Calculated properties

mBEEF predicts that RbI2 [#139] has a volume of 52.9 Å³/atom.
PBEsol predicts that InGa2AlP4 [#160] has a volume of 21.5 Å³/atom.
r2SCAN gives ordered Mg0.5Hg0.5O [#166] (uniaxial strain ∥ [1-100]: -1%) an energy relative to the unstrained cell of 0.678 meV/atom and a uniaxial stress, positive in tension of -1.359 GPa.
r2SCAN gives Ti2CuAs4 [#115] a density of 6.441 g/cm³, a mean distance to the nearest neighbour of 2.525 Å, a lattice constant a of 3.646 Å, a lattice constant c of 8.900 Å and a mean distance from the Ti site to its 10 nearest neighbours of 2.790 Å.
rVV10 gives PtAs2O2 [#166] (under an applied pressure of 3 GPa) (remark: without LO-TO splitting) a highest zone-center phonon frequency of 545 cm-1.
LDA predicts that RaCd2Sb2 [P-3m1] (at 6 GPa) has a density of states within about 0.2 eV of the Fermi level of 0.028 states/eV per atom.
r2SCAN gives ZnAl4As4S [R3m] (+2.4% biaxial strain in the (0001) plane, other dimensions held) a mean distance to the nearest neighbour of 2.435 Å, a shortest distance from Al to its first shell of neighbours of 2.295 Å and a longest distance from Al to its first shell of neighbours of 2.491 Å.
HSE06+BSE gives RbLiO [#129] (using the KLiO cell parameters) a binding energy of the lowest direct exciton of 0.644 eV, an energy of the lowest bright exciton of 4.072 eV and a refractive index at 589 nm with excitons of 1.895.
r2SCAN predicts that beta-copper tetraiodomercurate (uniaxial strain ∥ [001]: -1.5%) (remark: without LO-TO splitting) has a highest zone-center phonon frequency of 134 cm-1.
rev-vdW-DF2 predicts that bismuth thioiodide [#156] has a volume of 32.6 Å³/atom. Experiment gives BiSI (Pnma) a volume of 29.62 Å³/atom (diffraction).
HSE12 gives PdAl2 [#225] (remark: without LO-TO splitting) a highest zone-center phonon frequency of 279 cm-1.
r2SCAN gives mercuric silicofluoride [#148] a static dielectric constant of 6.8.
LDA gives ZnPdCu2 [P4/mmm] a density of states within about 0.4 eV of the Fermi level of 0.221 states/eV per atom.
HSE06 predicts that CrB-type yttrium monosilicide (uniaxial strain ∥ [010]: -3%) has a volume of 21.1 Å³/atom.
TM predicts that Zr3FeRh2 [P4/mmm] has a volume of 17.0 Å³/atom.
PET-OMat-S (machine-learned potential) predicts that PbSn5Se6 [#12] (shear strain of +2.4% between the [001] and [010] directions) has a lowest optical phonon at the zone centre (negative if imaginary) of -43.09 cm⁻¹.
evGW0@r2SCAN predicts that Mg6GeO8 [Fm-3m] (at 6 GPa) has a computed band gap of 7.76 eV.
r2SCAN gives Sr6ZrO8 [Fm-3m] a volume of 17.4 Å³/atom.
HSE06 predicts that TiRh2Ge2 [#139] (biaxially strained by +1% in the (001) plane) has a volume of 15.9 Å³/atom.
PET-OMat-S (machine-learned potential) gives Ta5VC6 [#164] a formation energy of -0.60 eV/atom.
PET-MAD-S 1.6 (machine-learned potential) predicts that Li2ZnSiSe4 [#82] (using the Li2CdSiSe4 cell parameters) has a lowest optical phonon at the zone centre (negative if imaginary) of 68.70 cm⁻¹.
PBEsol+SOC gives Sc2Ni3Pt [R-3m] a density of states within about 0.2 eV of the Fermi level of 0.762 states/eV per atom.
PET-OMAD-S (machine-learned potential) predicts that Ti2TaMo3 [#65] (uniaxial strain ∥ [100]: +1%) (remark: without LO-TO splitting) has a highest zone-center phonon frequency of 270 cm-1.
LDA predicts that AgRhSnS4 [#74] has a computed band gap of 0.53 eV.
HSE06 predicts that NiAu2F8 [#12] has a largest spin moment on one atom of 1.788 μB.
r2SCAN gives Sn3PbCl8 [#8] a formation energy of -1.19 eV/atom.
r2SCAN predicts that Sc2Cu2S2TeSe [Cm] has a hole mass (harmonic mean over directions) of 0.304 m_e, a highest zone-centre vibration of the computed cell of 311.4 cm⁻¹ and an energy of mixing from ScCuSSe and ScCuSTe in the C2/m structure of 12.54 meV/atom.
HSE06 gives indium gallium zinc oxide [#160] a volume of 11.7 Å³/atom.
r2SCAN gives SrAg2PbS4 [#121] (uniaxial strain ∥ [100]: -0.75%) a volume of 23.7 Å³/atom.
HSE06 gives Ba2La2Cu2S4TeSe [#38] (remark: doubtful: the cell and its end members may not have kept one structure) an energy of mixing from BaLaCuS2Se and BaLaCuS2Te in the Cmcm structure of 5.220 meV/atom.
r2SCAN-L gives Mo6SiAs [#200] a density of states within about 0.2 eV of the Fermi level of 0.504 states/eV per atom.
PET-OMat-S (machine-learned potential) gives BaSrCaFeO5 [#44] (under an applied pressure of 2 GPa) a lowest optical phonon at the zone centre (negative if imaginary) of 78.64 cm⁻¹.